Relaxed structures from a DFT study of interstitial Au in ZnS (F-43m)

They can include metastable forms and reference structures, such as a clean host or a free molecule. Learned potentials proposed many of the starting structures, and made any amorphous part.

A periodic cell (AuS27Zn27, charge -1), relaxed in r2SCAN with forces of up to 0.12 eV/Å left:
55
Lattice="-8.0852 0 8.0852 0 8.0852 8.0852 -8.0852 8.0852 0" pbc="T T T"
Zn -5.436 5.388 0.053
Zn -2.541 0.192 2.545
Zn -8.011 5.455 2.632
Zn -2.695 5.384 2.695
S -4.037 4.021 4.042
S -6.725 6.758 4.053
S -9.375 9.433 4.055
Zn -10.601 5.589 5.107
Zn -5.362 0.077 5.365
Zn -8.032 2.713 5.352
Zn -5.38 5.394 5.381
Zn -8.153 8.012 5.412
Zn -10.751 10.777 5.385
Zn -8.129 13.461 5.423
Zn -5.621 10.428 5.573
S -6.73 4.051 6.732
S -4.048 6.755 6.728
S -12.095 9.432 6.742
S -9.494 6.685 6.78
S -9.436 12.104 6.771
S -6.927 9.233 6.939
Zn -8.01 0.03 7.993
Zn -5.36 2.707 8.033
Zn -2.628 5.452 8.011
Zn -10.728 2.67 8.08
Zn -8.08 5.378 8.093
Zn -10.765 8.13 8.147
Zn -5.403 8.002 8.164
Zn -8.212 10.745 8.218
S -12.058 12.159 9.224
S -9.43 4.024 9.427
S -12.132 6.716 9.435
S -14.784 9.438 9.393
S -4.048 9.429 9.38
S -6.772 12.105 9.449
S -9.355 14.874 9.358
S -6.754 6.668 9.516
S -9.558 9.467 9.574
Zn -8.091 2.663 10.721
Zn -13.187 13.622 10.651
Zn -13.467 8.073 10.757
Zn -8.134 8.114 10.767
Zn -5.38 10.775 10.752
Zn -11.155 11.186 11.145
S -11.991 15.257 12.01
S -9.435 6.714 12.137
S -6.736 9.432 12.098
S -9.231 12.168 12.058
S -12.201 9.324 12.194
S -15.104 11.908 12.306
Au -12.666 12.514 12.735
Zn -10.764 8.076 13.464
S -9.399 9.45 14.775
S -14.772 14.812 14.77
S -12.354 11.886 15.135

A periodic cell (AuS27Zn27, charge +1), relaxed in HSE06 with forces of up to 0.14 eV/Å left:
55
Lattice="-8.0852 0 8.0852 0 8.0852 8.0852 -8.0852 8.0852 0" pbc="T T T"
Zn -2.648 2.61 0.053
Zn -0.082 2.611 2.619
Zn -5.432 8.046 2.629
Zn -2.704 0.025 2.68
Zn -5.402 2.731 2.692
S -4.052 4.07 4.027
S -6.754 6.75 4.031
S -9.457 9.435 4.047
Zn -5.409 0.071 5.374
Zn -8.094 2.732 5.381
Zn -2.719 2.731 5.374
Zn -5.406 5.402 5.378
Zn -10.707 5.501 5.368
Zn -8.153 8.046 5.356
Zn -2.657 8.045 5.407
Zn -5.408 9.93 5.375
S -6.758 4.07 6.73
S -4.054 6.744 6.728
S -12.144 9.473 6.725
S -9.45 12.164 6.709
S -9.434 6.792 6.769
S -6.869 9.307 6.851
Zn -8.105 0.027 8.081
Zn -5.411 2.732 8.062
Zn -8.106 5.406 8.074
Zn -2.702 5.41 8.082
Zn -5.376 8.042 8.129
Zn -10.792 8.163 8.076
Zn -8.123 10.882 8.094
Zn -13.506 5.504 8.165
S -9.448 4.049 9.421
S -12.101 6.794 9.435
S -6.797 6.79 9.404
S -14.823 9.438 9.411
S -4.07 9.435 9.435
S -9.448 9.506 9.421
S -12.161 12.163 9.418
S -6.738 12.161 9.425
S -9.445 14.844 9.424
Zn -5.395 5.503 10.679
Zn -10.775 10.884 10.744
Zn -10.796 5.407 10.762
Zn -8.11 8.159 10.76
Zn -8.105 13.496 10.764
S -15.097 12.346 11.857
S -12.019 9.308 11.994
S -9.467 6.792 12.072
S -6.759 9.475 12.112
S -9.445 12.163 12.131
S -12.143 14.869 12.118
Zn -8.192 5.505 13.473
Au -13.499 12.344 13.472
S -9.436 9.436 14.8
S -14.838 14.871 14.81
S -11.888 12.344 15.073

A periodic cell (AuS27Zn27, charge -1), relaxed in HSE06 with forces of up to 0.15 eV/Å left:
55
Lattice="-8.0852 0 8.0852 0 8.0852 8.0852 -8.0852 8.0852 0" pbc="T T T"
Zn -0.178 2.667 2.521
Zn -5.415 2.751 2.73
Zn -8.098 5.424 2.687
Zn -10.784 8.093 2.728
S -4.047 4.094 4.035
S -6.747 6.758 4.039
S -9.451 9.455 4.034
Zn -10.719 5.548 5.345
Zn -2.712 2.738 5.371
Zn -8.056 2.751 5.37
Zn -5.389 5.428 5.396
Zn -8.084 8.133 5.366
Zn -4.615 9.818 6.17
S -6.75 4.093 6.737
S -4.042 6.726 6.741
S -9.413 6.827 6.737
S -12.155 9.47 6.714
S -9.444 12.168 6.716
S -6.87 9.407 6.791
Zn -2.969 10.44 7.82
Zn -5.414 2.738 8.072
Zn -8.179 5.377 8.091
Zn -2.708 5.404 8.076
Zn -16.143 8.094 8.084
Zn -10.796 8.147 8.076
Zn -5.378 8.145 8.104
Zn -8.099 10.844 8.075
Zn -13.526 5.547 8.15
S -9.61 3.964 9.258
S -6.814 6.783 9.361
S -14.836 9.454 9.418
S -9.455 9.51 9.415
S -12.154 12.169 9.425
S -6.743 12.174 9.43
S -9.444 14.846 9.425
S -12.133 6.825 9.458
S -4.11 9.4 9.606
Zn -10.777 5.376 10.691
Zn -5.447 5.484 10.68
Zn -8.128 8.123 10.741
Zn -13.506 8.132 10.786
Zn -10.795 10.845 10.771
S -15.148 12.317 11.805
S -12.081 9.408 11.998
S -9.507 6.782 12.055
S -6.772 9.46 12.099
S -9.441 12.174 12.128
S -12.171 14.85 12.097
Zn -8.189 5.484 13.423
Zn -5.421 8.131 13.448
Au -13.547 12.107 13.406
Zn -10.766 8.143 13.487
S -9.269 9.4 14.759
S -14.857 14.85 14.784
S -11.948 12.51 15.008

A periodic cell (AuS27Zn27, net moment 1 μB), relaxed in HSE06 with forces of up to 0.11 eV/Å left:
55
Lattice="-8.0852 0 8.0852 0 8.0852 8.0852 -8.0852 8.0852 0" pbc="T T T"
Zn -0.138 2.628 2.558
Zn -2.71 0.023 2.692
Zn -5.416 2.74 2.705
Zn -8.104 5.427 2.68
Zn -5.43 8.126 2.707
S -4.051 4.077 4.024
S -6.752 6.752 4.036
S -9.462 9.445 4.035
Zn -10.715 5.547 5.335
Zn -5.417 0.059 5.366
Zn -8.08 2.74 5.37
Zn -2.718 2.731 5.372
Zn -5.401 5.415 5.381
Zn -8.079 8.128 5.356
Zn -4.639 9.889 6.146
S -6.759 4.08 6.731
S -4.055 6.743 6.731
S -9.417 6.827 6.733
S -12.15 9.467 6.722
S -9.448 12.152 6.718
S -6.82 9.399 6.793
Zn -2.796 10.621 7.989
Zn -8.093 0.024 8.072
Zn -5.414 2.734 8.065
Zn -8.158 5.39 8.064
Zn -2.709 5.403 8.073
Zn -5.434 8.063 8.119
Zn -10.791 8.152 8.077
Zn -8.092 10.844 8.079
Zn -13.537 5.548 8.154
S -9.547 4.001 9.326
S -6.821 6.759 9.39
S -14.832 9.442 9.406
S -9.454 9.508 9.415
S -12.15 12.152 9.42
S -6.742 12.174 9.426
S -9.452 14.847 9.417
S -12.137 6.828 9.451
S -4.105 9.416 9.489
Zn -10.807 5.393 10.713
Zn -5.417 5.471 10.683
Zn -8.127 8.136 10.742
Zn -10.79 10.845 10.778
S -15.155 12.335 11.798
S -9.479 6.76 12.049
S -12.079 9.4 12.048
S -6.773 9.46 12.099
S -9.443 12.175 12.128
S -12.168 14.867 12.093
Zn -10.753 8.062 13.434
Au -13.565 12.134 13.39
Zn -8.186 5.473 13.451
S -9.383 9.414 14.762
S -14.861 14.869 14.786
S -11.958 12.432 14.998

A periodic cell (AuS27Zn27, charge +3), relaxed in HSE06 with forces of up to 0.10 eV/Å left:
55
Lattice="-8.0852 0 8.0852 0 8.0852 8.0852 -8.0852 8.0852 0" pbc="T T T"
Zn -2.649 0.245 2.616
Zn -5.449 7.844 2.634
Zn -5.411 2.744 2.675
Zn -2.69 5.314 2.672
S -4.053 4.026 4.03
S -6.816 6.607 4.053
S -9.364 9.528 4.054
Zn -8.094 8.069 5.317
Zn -5.469 0.246 5.436
Zn -2.699 2.739 5.384
Zn -5.414 5.314 5.391
Zn -10.77 5.851 5.404
Zn -2.648 7.841 5.435
Zn -5.445 10.34 5.418
Zn -8.041 13.493 5.46
S -6.771 3.993 6.751
S -4.075 6.606 6.797
S -9.372 6.804 6.797
S -6.815 9.322 6.794
S -12.114 9.528 6.805
S -9.418 12.127 6.75
Zn -5.481 13.5 8.024
Zn -8.098 5.331 8.071
Zn -10.852 8.069 8.076
Zn -5.336 8.071 8.071
Zn -0.01 8.075 8.074
Zn -13.56 10.751 8.145
Zn -8.096 10.79 8.073
Zn -10.711 13.493 8.126
S -6.826 6.81 9.343
S -4.077 9.539 9.336
S -9.414 3.993 9.401
S -12.114 6.607 9.354
S -9.374 9.321 9.354
S -6.774 12.133 9.396
S -14.798 9.327 9.455
S -9.479 14.889 9.454
S -12.118 12.102 9.65
Zn -5.447 5.802 10.719
Zn -10.751 10.34 10.722
Zn -16.105 10.749 10.696
Zn -8.147 13.502 10.685
Zn -8.097 8.071 10.833
S -9.37 6.605 12.096
S -12.132 9.081 12.121
S -6.834 9.539 12.093
S -14.603 12.103 12.137
Au -12.132 12.123 12.122
S -9.667 12.104 12.103
S -12.156 15.164 12.1
Zn -8.179 10.762 13.537
S -12.151 12.103 14.589
S -9.473 9.331 14.782
S -14.798 14.888 14.777
Zn -10.714 10.761 16.08

A periodic cell (AuS27Zn27, charge +2, net moment 1 μB), relaxed in HSE06 with forces of up to 0.11 eV/Å left:
55
Lattice="-8.0852 0 8.0852 0 8.0852 8.0852 -8.0852 8.0852 0" pbc="T T T"
Zn -2.653 0.126 2.628
Zn -5.449 7.947 2.637
Zn -2.702 5.347 2.684
S -4.054 4.022 4.03
S -6.789 6.662 4.041
S -9.402 9.472 4.041
Zn -8.091 8.077 5.327
Zn -5.46 0.124 5.423
Zn -2.703 2.711 5.375
Zn -5.407 5.347 5.375
Zn -2.665 7.95 5.414
Zn -8.065 13.477 5.414
Zn -10.733 5.731 5.465
Zn -5.479 10.485 5.457
S -6.761 4.012 6.728
S -9.427 12.117 6.729
S -4.068 6.664 6.752
S -9.367 6.798 6.807
S -6.803 9.342 6.791
S -12.125 9.469 6.755
Zn -5.444 2.669 8.089
Zn -8.088 5.327 8.081
Zn -10.847 8.079 8.079
Zn -5.34 8.072 8.076
Zn -0.013 8.075 8.07
Zn -8.099 10.802 8.073
Zn -10.754 13.475 8.081
Zn -5.45 13.49 8.057
S -9.425 4.011 9.422
S -12.124 6.662 9.39
S -6.805 6.792 9.361
S -9.385 9.343 9.367
S -14.818 9.376 9.427
S -4.065 9.479 9.389
S -6.768 12.124 9.414
S -9.463 14.839 9.419
S -12.136 12.106 9.494
Zn -5.464 5.638 10.676
Zn -10.741 10.495 10.664
Zn -16.139 10.752 10.729
Zn -8.132 13.494 10.72
Zn -8.095 8.072 10.825
Zn -5.408 10.801 10.767
S -9.405 6.661 12.106
S -12.143 9.213 12.11
S -6.791 9.481 12.106
S -14.722 12.103 12.124
S -9.545 12.108 12.115
S -12.149 15.028 12.102
Au -12.101 12.129 12.162
Zn -8.14 10.757 13.508
S -12.137 12.107 14.744
S -9.461 9.375 14.799
S -14.825 14.839 14.799
Zn -10.74 10.757 16.137

A periodic cell (AuS27Zn27, charge +2, net moment 1 μB), relaxed in DD-RSH-CAM:
55
Lattice="-8.0852 0 8.0852 0 8.0852 8.0852 -8.0852 8.0852 0" pbc="T T T"
Zn -2.661 0.138 2.635
Zn -5.443 7.935 2.643
Zn -2.699 5.343 2.679
S -4.053 4.028 4.031
S -6.793 6.651 4.035
S -9.395 9.482 4.04
Zn -8.089 8.074 5.324
Zn -5.452 0.138 5.417
Zn -2.702 2.712 5.375
Zn -5.411 5.344 5.378
Zn -2.666 7.935 5.414
Zn -8.053 13.472 5.421
Zn -10.732 5.723 5.457
Zn -5.472 10.475 5.454
S -6.76 4.003 6.732
S -9.432 12.125 6.729
S -4.063 6.651 6.758
S -9.363 6.805 6.809
S -6.81 9.338 6.798
S -12.127 9.481 6.764
Zn -5.451 13.48 8.043
Zn -5.444 2.672 8.105
Zn -8.092 5.322 8.076
Zn -10.85 8.075 8.081
Zn -5.335 8.07 8.073
Zn -0.013 8.072 8.069
Zn -8.097 10.809 8.073
Zn -10.75 13.471 8.099
S -6.819 6.801 9.349
S -9.424 4.003 9.421
S -12.13 6.651 9.385
S -9.376 9.34 9.358
S -14.815 9.366 9.431
S -4.063 9.492 9.379
S -6.764 12.131 9.415
S -9.469 14.852 9.43
S -12.135 12.108 9.515
Zn -5.469 5.659 10.68
Zn -10.735 10.481 10.678
Zn -16.128 10.754 10.728
Zn -8.143 13.484 10.718
Zn -8.098 8.071 10.83
Zn -5.408 10.804 10.766
S -9.401 6.648 12.11
S -12.139 9.204 12.114
S -6.798 9.493 12.108
S -14.715 12.107 12.123
Au -12.117 12.129 12.142
S -9.557 12.113 12.115
S -12.148 15.033 12.105
Zn -8.151 10.764 13.508
S -12.137 12.112 14.721
S -9.464 9.37 14.796
S -14.815 14.851 14.793
Zn -10.741 10.765 16.122

A periodic cell (AuS27Zn27, charge +1), relaxed in DD-RSH-CAM with forces of up to 0.17 eV/Å left:
55
Lattice="-8.0852 0 8.0852 0 8.0852 8.0852 -8.0852 8.0852 0" pbc="T T T"
Zn -2.645 2.603 0.057
Zn -0.085 2.605 2.616
Zn -5.427 8.046 2.628
Zn -2.706 0.021 2.683
Zn -5.402 2.731 2.693
S -4.053 4.071 4.027
S -6.751 6.756 4.034
S -9.459 9.434 4.05
Zn -5.409 0.069 5.374
Zn -8.093 2.731 5.381
Zn -2.72 2.73 5.374
Zn -5.405 5.401 5.378
Zn -10.707 5.498 5.373
Zn -8.154 8.046 5.361
Zn -2.655 8.045 5.403
Zn -5.408 9.947 5.375
S -6.758 4.071 6.729
S -4.057 6.75 6.726
S -12.145 9.474 6.724
S -9.451 12.165 6.707
S -9.436 6.792 6.775
S -6.874 9.315 6.856
Zn -8.103 0.024 8.078
Zn -5.411 2.731 8.061
Zn -8.107 5.402 8.075
Zn -2.703 5.41 8.08
Zn -5.38 8.042 8.131
Zn -10.792 8.165 8.077
Zn -8.125 10.885 8.096
Zn -13.501 5.502 8.166
S -9.449 4.048 9.421
S -12.094 6.794 9.434
S -6.804 6.79 9.405
S -14.82 9.437 9.409
S -4.073 9.434 9.438
S -9.449 9.509 9.42
S -12.163 12.165 9.417
S -6.737 12.162 9.426
S -9.445 14.844 9.424
Zn -5.4 5.501 10.678
Zn -10.773 10.887 10.742
Zn -10.795 5.403 10.761
Zn -8.111 8.161 10.759
Zn -8.102 13.497 10.767
S -15.095 12.332 11.859
S -12.014 9.316 11.989
S -9.466 6.792 12.066
S -6.758 9.476 12.112
S -9.445 12.164 12.133
S -12.146 14.863 12.121
Zn -8.193 5.502 13.468
Au -13.499 12.365 13.472
S -9.433 9.435 14.796
S -14.835 14.865 14.808
S -11.89 12.33 15.071

A periodic cell (AuS27Zn27, charge -1), relaxed in DD-RSH-CAM with forces of up to 0.15 eV/Å left:
55
Lattice="-8.0852 0 8.0852 0 8.0852 8.0852 -8.0852 8.0852 0" pbc="T T T"
Zn -0.182 2.654 2.517
Zn -5.415 2.758 2.736
Zn -8.098 5.424 2.686
Zn -10.781 8.083 2.735
S -4.041 4.098 4.038
S -6.747 6.757 4.039
S -9.453 9.452 4.039
Zn -2.713 2.734 5.374
Zn -8.051 2.758 5.37
Zn -5.387 5.427 5.398
Zn -10.719 5.54 5.351
Zn -8.079 8.133 5.365
Zn -4.621 9.833 6.164
S -6.748 4.097 6.744
S -4.044 6.728 6.739
S -9.412 6.832 6.735
S -12.157 9.463 6.713
S -9.444 12.173 6.712
S -6.868 9.423 6.784
Zn -2.949 10.429 7.839
Zn -5.41 2.735 8.072
Zn -8.185 5.373 8.09
Zn -2.71 5.404 8.073
Zn -16.137 8.084 8.086
Zn -10.795 8.146 8.078
Zn -5.371 8.153 8.104
Zn -8.102 10.848 8.075
Zn -13.52 5.539 8.152
S -9.618 3.95 9.25
S -6.817 6.788 9.349
S -14.832 9.452 9.415
S -9.455 9.513 9.415
S -12.158 12.174 9.425
S -6.744 12.173 9.431
S -9.446 14.844 9.424
S -12.135 6.829 9.46
S -4.108 9.401 9.622
Zn -10.778 5.371 10.684
Zn -5.455 5.487 10.675
Zn -8.128 8.122 10.74
Zn -13.507 8.133 10.79
Zn -10.795 10.85 10.767
S -15.157 12.315 11.796
S -12.088 9.424 12
S -9.518 6.788 12.051
S -6.774 9.462 12.097
S -9.44 12.174 12.126
S -12.173 14.84 12.1
Zn -8.194 5.486 13.415
Zn -5.424 8.128 13.445
Au -13.549 12.12 13.403
Zn -10.767 8.152 13.494
S -9.253 9.402 14.761
S -14.854 14.841 14.781
S -11.943 12.491 15.013

A periodic cell (AuS27Zn27, net moment 1 μB), relaxed in DD-RSH-CAM:
55
Lattice="-8.0852 0 8.0852 0 8.0852 8.0852 -8.0852 8.0852 0" pbc="T T T"
Zn -0.14 2.621 2.556
Zn -2.712 0.018 2.696
Zn -5.417 2.742 2.709
Zn -5.431 8.127 2.71
S -4.05 4.08 4.026
S -6.752 6.749 4.035
S -9.465 9.443 4.038
Zn -10.717 5.543 5.34
Zn -5.416 0.058 5.367
Zn -8.077 2.742 5.369
Zn -2.718 2.731 5.373
Zn -5.399 5.416 5.383
Zn -8.076 8.129 5.355
Zn -4.636 9.899 6.15
S -6.757 4.083 6.731
S -9.415 6.829 6.733
S -4.056 6.755 6.729
S -12.15 9.467 6.722
S -9.448 12.153 6.718
S -6.816 9.414 6.785
Zn -2.781 10.612 8.004
Zn -8.09 0.019 8.071
Zn -5.413 2.733 8.065
Zn -8.161 5.386 8.063
Zn -2.712 5.404 8.071
Zn -5.44 8.065 8.122
Zn -10.792 8.151 8.077
Zn -8.092 10.846 8.08
Zn -13.532 5.545 8.153
S -9.547 4.001 9.326
S -6.829 6.758 9.389
S -14.829 9.441 9.403
S -9.456 9.511 9.414
S -12.15 12.153 9.42
S -6.739 12.175 9.424
S -9.453 14.847 9.416
S -12.137 6.83 9.453
S -4.11 9.415 9.496
Zn -10.808 5.389 10.71
Zn -5.423 5.469 10.679
Zn -8.127 8.137 10.741
Zn -10.789 10.847 10.778
Zn -8.105 13.509 10.764
S -15.159 12.33 11.794
S -9.48 6.76 12.042
S -12.087 9.415 12.052
S -6.773 9.46 12.099
S -9.444 12.176 12.13
S -12.173 14.86 12.094
Zn -8.189 5.47 13.445
Zn -10.75 8.064 13.427
Au -13.565 12.145 13.389
S -9.377 9.413 14.757
S -14.86 14.863 14.78
S -11.952 12.415 15.004

A periodic cell (AuS27Zn27, charge +3), relaxed in DD-RSH-CAM:
55
Lattice="-8.0852 0 8.0852 0 8.0852 8.0852 -8.0852 8.0852 0" pbc="T T T"
Zn -2.652 0.252 2.62
Zn -5.446 7.83 2.637
Zn -5.415 2.749 2.671
Zn -2.687 5.309 2.67
S -4.053 4.026 4.031
S -6.821 6.6 4.055
S -9.361 9.535 4.056
Zn -8.093 8.069 5.316
Zn -5.465 0.253 5.432
Zn -2.695 2.743 5.387
Zn -5.417 5.309 5.393
Zn -10.763 5.847 5.411
Zn -2.651 7.828 5.433
Zn -5.446 10.336 5.423
Zn -8.029 13.487 5.457
S -6.773 3.987 6.753
S -4.078 6.599 6.801
S -9.366 6.811 6.804
S -6.819 9.319 6.799
S -12.112 9.536 6.808
S -9.416 12.134 6.752
Zn -8.097 5.33 8.072
Zn -10.855 8.069 8.076
Zn -5.332 8.072 8.072
Zn -0.01 8.076 8.072
Zn -8.096 10.791 8.073
Zn -10.714 13.486 8.136
Zn -13.558 10.753 8.153
S -6.832 6.817 9.336
S -9.37 9.319 9.349
S -4.079 9.548 9.334
S -9.411 3.987 9.4
S -12.111 6.599 9.35
S -6.778 12.142 9.393
S -14.793 9.322 9.459
S -9.484 14.895 9.456
S -12.12 12.105 9.665
Zn -5.452 5.807 10.714
Zn -10.747 10.337 10.72
Zn -16.096 10.751 10.698
Zn -8.161 13.496 10.688
Zn -8.097 8.071 10.835
S -9.365 6.598 12.093
S -12.131 9.082 12.121
S -6.837 9.548 12.091
S -14.589 12.104 12.135
Au -12.135 12.123 12.12
S -9.685 12.109 12.104
S -12.155 15.16 12.101
Zn -8.186 10.764 13.536
S -12.149 12.108 14.571
S -9.479 9.329 14.776
S -14.794 14.894 14.773
Zn -10.715 10.764 16.075
Zn -13.564 13.493 16.098
